Simulation summary

1. cubic Hf3N4 in I-43d: B3LYP calculated E_g (direct) 2.46 eV; vs experimental value: band gap = 1.8 eV (at an unstated temperature, by x-ray absorption and emission)